DFT results

## orthorhombic palladium disulfide
r2SCAN+rVV10 results
remark: doubtful: so small a gap may close between the k-points
calculated electronic band gap: 0.05 eV
lab value: band gap = 0.8 eV (powder, upper end of quoted experimental range 0.7-0.8 eV)

## MgZnCl₄, two-dimensional structure
HSE03 results
calculated electronic band gap: 6.00 eV